Calculated properties

BEEF-vdW predicts that tetragonal perovskite SrRuO₃ [I4/mcm, no. 140] has a N(E) within ~0.2 eV of EF of 0.371 states/eV per atom, a spin polarization around the Fermi energy of -59.55 % and a maximum local spin moment of 1.411 Bohr magnetons. Experimentally, SrRuO3 (perovskite, Pnma) has an ordered moment of 1.4 μB (for Ru, neutron diffraction).

MACE-MPA-0 (machine-learned potential) gives PtIr2Ge4 [R-3m] (remark: without LO-TO splitting) a highest-frequency Γ mode without LO–TO splitting of 206 1/cm.

WC predicts that PbAgAsS₄ [I4̄, no. 82] (remark: doubtful: it includes the strain energy of another functional's geometry) has a formation enthalpy of -0.09 eV/atom.

PBEsol predicts that HfZr₂NiSi₄ [Pm, no. 6] (-2.25% biaxial strain in the (010) plane, other dimensions held) has a calculated band gap of 0.00 eV.

r²SCAN gives zinc-blende GaSb [F-43m] an atomic volume of 28.8 Å³/atom.

PBEsol gives Zn2PN3 [Cmc21] a direction-averaged hole mass mh (harmonic mean) of 0.835 m0.

HSE06 predicts that Hg5PbS3Se3 [P3m1] (remark: doubtful: it includes the strain energy of another functional's geometry) has a formation enthalpy of -0.26 eV/atom.

WC predicts that In3TiSn2O6 [C2/m] has a N(E) within ~0.4 eV of EF of 0.195 states/eV per atom.

PBEsol gives ZrAuSn [P6̄m2, no. 187] a N(E) within ~0.2 eV of EF of 0.538 states/eV per atom and a structural energy difference relative to the Pnma form of 18.67 meV per atom.

PET-OMat-S (machine-learned potential) predicts that TaTi5O12 [C2/m] has an isotropic shear modulus μ (Hill approximation) of 104.1 GPa, a modulus of elasticity (Hill average) of 267.9 GPa, a Voigt-Reuss-Hill Poisson ratio ν_VRH of 0.287, a polycrystalline longitudinal sound velocity of 8.218 km s⁻¹, a S-wave velocity of the polycrystalline material of 4.495 km s⁻¹ and a θD from the mean sound velocity of 671.8 K.

HSE06 predicts that Mo₄GaTe₄Se₄ [F4̄3m, no. 216] (-0.75% biaxial strain in the (001) plane) has a calculated band gap of 0.00 eV.

MACE-MPA-0 (machine-learned potential) predicts that SrPtCd₆ [P4/mmm, no. 123] has an isotropic shear modulus μ (Hill approximation) of 10.60 GPa, a modulus of elasticity (Hill average) of 29.03 GPa, a C11 of 47.94 GPa, a C12 of 29.01 GPa, a C13 of 32.36 GPa and a C33 of 53.34 GPa.

r²SCAN predicts that Sc₂MnVO₆ [R3, no. 146] has a net magnetic moment μ of 0.60 μ_B/atom.

LDA gives Nb3Co3Pt2 [Pmm2] (on the lattice of Mo3Co3Pt2) a net magnetic moment μ of 0.31 μ_B/atom.

PET-MAD-S 1.6 (machine-learned potential) gives Pt₇Pd [Fm3̄m, no. 225] an atomic volume of 15.3 Å³/atom.

PBE+U gives EuNi₁₀Ga₃ [Fmm2, no. 42] a net magnetic moment μ of 0.45 μ_B/atom.

HSE12 gives CH₃Cl [Cmc2₁, no. 36] a CBM effective mass of 0.80 m0.

vdW-DF3-opt2 gives Ca₃MgO₁₂ [C2, no. 5] a CBM effective mass of 1.88 m0.

r2SCAN+rVV10 gives HfPt2Se5Te [P3m1] (-1.5% biaxial strain in the (0001) plane) (remark: doubtful: the average over energy may be far from the value at the Fermi level itself, and can even change the other way) a N(E) within ~0.2 eV of EF of 0.105 states/eV per atom.

WC gives Ni₇Cu₂ [C2/m, no. 12] (on the lattice of Pd7Cu2) a N(E) within ~0.2 eV of EF of 1.986 states/eV per atom, a spin polarization around the Fermi energy of -79.75 % and a maximum local spin moment of 0.676 Bohr magnetons.

PBEsol predicts that GaAl₃P₃As [R3m, no. 160] has a formation enthalpy of -0.50 eV/atom.

r²SCAN gives C15 UAl₂ a N(E) within ~0.2 eV of EF of 1.384 states/eV per atom, a spin polarization around the Fermi energy of 57.95 % and a maximum local spin moment of 2.523 Bohr magnetons.

HSE06 predicts that Ga₂Te₃ [Fddd, no. 70] has a calculated band gap of 0.00 eV. Experimentally, Ga2Te3 (sphalerite type, F-43m) has a band gap of 1.1 eV.

r²SCAN gives LiNbO2 [P63/mmc] (-2.4% uniaxial strain along [11-20]) an atomic volume of 9.4 Å³/atom. When unstrained LiNbO2 (P63/mmc) is measured, the volume is 9.66 Å³/atom (diffraction).

optB88-vdW gives PbCd₆S₇ [R3m, no. 160] (remark: doubtful: it includes the strain energy of another functional's geometry) a formation enthalpy of -0.74 eV/atom.

MS2 predicts that BaRuSbO₆ [P312, no. 149] (remark: doubtful: it includes the strain energy of another functional's geometry) has a formation enthalpy of -1.73 eV/atom.

HSE06 gives SrAgAl₃Ga₃ [P4mm, no. 99] (-0.5% biaxial strain in the (100) plane) a strain energy of 0.360 meV per atom and an avg. in-plane stress (+ = tension) of -0.570 GPa.

SevenNet-0 (machine-learned potential) gives MgRhF6 [P-3] a formation enthalpy of -2.08 eV/atom.

MACE-MPA-0 (machine-learned potential) predicts that ZrRuOsAl [F4̄3m, no. 216] (remark: without LO-TO splitting) has a highest-frequency Γ mode without LO–TO splitting of 291 1/cm.

MACE-MPA-0 (machine-learned potential) gives MnNiZn₆ [Fm3̄m, no. 225] (remark: not the ground state) a compression modulus of 100 GPa.

PBEsol predicts that La₃Cu₃Sb₄ [I4̄3d, no. 220] has an atomic volume of 23.2 Å³/atom.

r²SCAN gives CrTi₂HfC₂N₂ [Cm, no. 8] (Cm order with 29% unlike pairs) a formation enthalpy of -1.24 eV/atom.